Computed values

[GW (G0W0@PBEsol)] PbSi3C4 (P3m1, No. 156), +1.5% uniaxial strain along [11-20]: calculated smallest direct gap = 1.766 eV
[WC] YScGaN3 (P3m1): calculated smallest direct gap = 1.762 eV
[mBJ] Sc3YLu2O9 (P3m1, No. 156): calculated smallest direct gap = 4.824 eV
[HSE06] cubic perovskite SnPbO3 (Pm-3m, No. 221), at 7.5 GPa: calculated smallest direct gap = 4.155 eV [measured: SnPbO3 (Fd-3m) at ambient pressure: band gap 2.8 eV (powder, UV-vis diffuse reflectance)]
[HSE06@PBE] Bi2Sb2S3Te2Se, two-dimensional crystal: calculated smallest direct gap = 1.343 eV
[HSE06@PBE] wurtzite LiF (P63mc, No. 186): calculated smallest direct gap = 9.677 eV [measured: LiF (Fm-3m): band gap 13.6 eV (direct, at zone centre)]
[PBE0] Ga4AlAs4Sb (Imm2): calculated smallest direct gap = 1.421 eV
[HSE06] NbInPb2O6 (Pmm2, No. 25), on the lattice of Pb2InVO6: calculated smallest direct gap = 3.436 eV
[PBEsol] ThGeO4 (I41/a, No. 88), -0.75% biaxial strain in the (001) plane: calculated smallest direct gap = 4.135 eV
[HSE06] MgO (Fm-3m): calculated smallest direct gap = 6.480 eV [measured: band gap 7.8 eV]
[WC] Mg2Ag2CS (P4mm, No. 99): calculated smallest direct gap = 0.338 eV
[HSE06@PBE] Al4Te2SeS (P3m1, No. 156), +1% uniaxial strain along [1-100]: calculated smallest direct gap = 2.057 eV